Computed values

N replacing C (N_C) in rhombohedral HfTaC2 in R-3m, No. 166 (25% N doping) was studied in LDA, where its average DOS within approximately ±0.4 eV of the Fermi level equals 0.291 states/eV per atom. monoclinic Hf2TiS6 in C2/m, No. 12 was studied in rev-vdW-DF2, where its calculated lowest direct bandgap equals 0.495 eV. The (010) surface plane of alumotantite (AlTaO4) (16.9 Å slab) was studied in PBEsol, where its ionisation energy equals 7.1 eV. Within r²SCAN, In substituting for Sn (next to 2 Au and 4 Cu) in AuCu3Sn4 in P2/m (1 in 16) is found to have an average DOS within approximately ±0.4 eV of the Fermi level of 0.337 states/eV per atom. tetragonal Cd2ZnS2Se (100) in I-4m2, No. 119 (6.1 Å slab) was studied in TPSS (remark: doubtful: it includes the strain energy of another functional's geometry), where its specific surface energy equals 0.3 J m⁻². monoclinic In2Al2S5O (100) in C2, No. 5 (4.5 Å slab) was studied in PBE, where its ionisation energy equals 5.9 eV. tetragonal GaAl2As3 (100) in I-4m2, No. 119 (6.0 Å slab) was studied in PBEsol, where its specific surface energy equals 0.8 J m⁻². cubic Mn (001) in Fm-3m, No. 225 (10.5 Å slab) was studied in PBE (remark: doubtful), where its average DOS within approximately ±0.2 eV of the Fermi level equals 1.769 states/eV per atom. In experiments on Ti (P63/mmc), the mean surface energy is 1.7 J/m². Within MEAM (force field), the (110) surface of Ti in Fm-3m (14.3 Å film) is found to have a specific surface energy of 2.3 J m⁻². Within r2SCAN+D3(BJ), a sheet of W3S3TeSe2 in Cm (1 layer) is found to have a cleavage energy of 0.5 J m⁻². Within HSE06, monoclinic Ge3SSeTe (010) in Cm, No. 8 (6.0 Å slab) is found to have an ionisation energy of 5.4 eV. rhombohedral Al2InGaO6 in R3, No. 146 was studied in rVV10, where its enthalpy of formation equals -2.5 eV atom⁻¹. Within PBE, a neutral B vacancy (V_B) in rhombohedral RuAl2B6 in R-3m, No. 166 (36-atom simulation cell, with respect to the elemental phases) is found to have a defect formation enthalpy ΔHf of 0.0 eV. In experiments on bulk Sn (α, Fd-3m), the band gap is 0.0 eV (0 K). Within PBEsol, diamond cubic Sn (110) (film thickness: 9.2 Å, termination: H) is found to have a calculated lowest direct bandgap of 0.580 eV. Cd replacing In (Cd_In) (3-fold site) in rhombohedral In2NAs in R3m, No. 160 (1/14 substitution) was studied in PBEsol, where its average DOS within approximately ±0.4 eV of the Fermi level equals 0.178 states/eV per atom. In experiments on GaP (P63mc), the band gap is 2.19 eV (nanostructure, film, 10 K, photoluminescence excitation). Within rSCAN, Ge replacing P (Ge_P) in wurtzite GaP in P63mc, No. 186 (1/18 substitution) is found to have a calculated widest DOS gap near the Fermi level EF of 1.395 eV and a calculated occupied-unoccupied gap of 0.000 eV. Within r²SCAN, a neutral Mo vacancy (V_Mo) (site 2 of 2) in hexagonal MoN in P63/mmc, No. 194 (32-atom host supercell) is found to have a mean outward NN displacement Δr around the defect of 0.005 Å and a maximum host-atom displacement Δr_max of 0.095 Å. Within PBE, tetragonal AgGaS2 (110) (8.2 Å slab) is found to have an electron affinity χ of 4.4 eV. Ge2SSe in P21/m was studied in rev-vdW-DF2, where its atomic volume equals 22 Å³ per atom. Within r²SCAN, a neutral Te vacancy (V_Te) (next to 1 Mo and 2 Re) in orthorhombic MoReS2Te2 in Imm2, No. 44 (24-atom simulation cell, with respect to the elemental phases) is found to have a defect formation enthalpy ΔHf of 2.1 eV. Within PBE+D3(BJ), a nanosheet of trigonal InGaSe2 in P3m1, No. 156 (2 ML) is found to have a mean distance to the closest neighbouring atom of 2.571 Å, a thickness t measured between outermost atomic centres of 13.30 Å and an average spacing between neighboring layers of 8.070 Å. hexagonal Hf3Sb2S3 (10-11) in P-62m, No. 189 (10.0 Å slab) was studied in r²SCAN (remark: doubtful: it includes the strain energy of another functional's geometry), where its specific surface energy equals 0.5 J m⁻². Experiment gives PdSi (Pnma) a formation enthalpy of -54 kJ/mol. MnP-type PdSi in Pnma was studied in WC, where its enthalpy of formation equals -0.6 eV atom⁻¹. Br replacing S (Br_S) (site 4 of 4) in trigonal TaWS4 in P-3m1, No. 164 (1/24 substitution) was studied in rev-vdW-DF2, where its average DOS within approximately ±0.4 eV of the Fermi level equals 0.313 states/eV per atom. Within HSE06@PBE, the (11-20) surface of BaNa2S2 in P-3m1 (6.8 Å film) is found to have an electron affinity χ of 2.0 eV. Within PBE, Ti3GeO8 in Immm is found to have an average nearest-neighbor distance around Ti (CN = 6) of 1.973 Å. orthorhombic FeCoB2 (010) in Pmc21, No. 26 (11.7 Å slab) was studied in PET-OMat-S (machine-learned potential), where its specific surface energy equals 2.9 J m⁻². Within PET-OMAD-S (machine-learned potential), cubic Si5Ge3 in P-43m, No. 215 is found to have an atomic volume of 21 Å³ per atom. Within r²SCAN, a (110) film of InSb (about 12 Å thick) is found to have an electron affinity χ of 3.9 eV. Within PBE, a neutral O vacancy in CsAgO in I4/mmm (36-atom cell) is found to have a mean outward NN displacement Δr around the defect of -0.043 Å and a maximum host-atom displacement Δr_max of 0.188 Å. Measurements on GaAs (zincblende, F-43m) find a work function of 4.7 eV (300 K). rhombohedral GaAs (0001) in R-3m, No. 166 (13.3 Å slab) was studied in PBEsol+D3, where its work function φ equals 4.0 eV. Within PBE, monoclinic AlBN2 in Cm, No. 8 is found to have an a-axis lattice constant of 5.705 Å, a length of lattice vector b of 2.723 Å, a unit cell dimension c of 4.849 Å, a theoretical density of 2.987 g/cc, a mean distance to the closest neighbouring atom of 1.593 Å and an angle between the a and c axes of the conventional cell of 103.7 degrees.